First-principles data

With optB86b-vdW, we obtain for a two-dimensional crystal of 3R-NbSe2 (space group R3m) (4-layer-thick film) a work function of 5.77 eV. When NbSe2 (P63/mmc) is measured, the work function is 5.9 eV.